Simulation summary

With r2SCAN, we obtain for NaRh3GeO8 in R-3m, #166 a ρ_calc of 5.22 g/cm3, a formation energy ΔE_cp relative to the most competing phases of 86 meV atom⁻¹ and an atomization energy per atom of 4.59 eV atom⁻¹.
Calculations on Cs7Zn12InSe16 in P1, #1 with r2SCAN+rVV10 yield a volume per atom of 28.4 Å³/atom.
Calculations on tin selenide in Cmcm, #63 with r2SCAN+rVV10 yield a volume per atom of 27.2 Å³/atom. In the lab, SnSe (Fm-3m) shows a volume of 27.27 Å³/atom (diffraction).
With r2SCAN, we obtain for the RhPd3ZnIn3 (11-20) surface in R-3m, #166 a r2SCAN molecular adsorption energy of H2 of -0.37 eV.
With r2SCAN, we obtain for the Sr2ThO4 (0 1 0) surface in Pbam, #55 an E_vac − E_VBM of 4.20 eV.
Calculations on Ta3PtGa2C in Fd-3m, #227 with r2SCAN yield a volume per atom of 14.4 Å³/atom.
With r2SCAN, we obtain for Pr3SbSe3 in R3c, #161 a ρ_calc of 6.72 g/cm3 and a formation energy ΔE_cp relative to the most competing phases of 37 meV atom⁻¹.
With r2SCAN, we obtain for Hf2Ge in I4/mcm an E_f of -0.72 eV atom⁻¹.
With r2SCAN, we obtain for the (0001) surface of CoNi6N in R-3 a WF of 5.20 eV.
With r2SCAN+rVV10, we obtain for the Mg10Sb2Te7 (0 0 1) surface in I-4m2, #119 a surface energy of 0.58 J m-2.
With r2SCAN, we obtain for Be32NiTe32 in R3m, #160 a ρ_calc of 5.06 g/cm3, a formation energy ΔE_cp relative to the most competing phases of 30 meV atom⁻¹ and an atomization energy per atom of 3.49 eV atom⁻¹.
Calculations on Cu4NiGa3Te8 in P-4 with r2SCAN yield a ρ_calc of 6.03 g/cm3, a formation energy ΔE_cp relative to the most competing phases of 26 meV atom⁻¹, an atomization energy per atom of 3.21 eV atom⁻¹ and a density of states at the Fermi energy of 0.15 per eV per atom.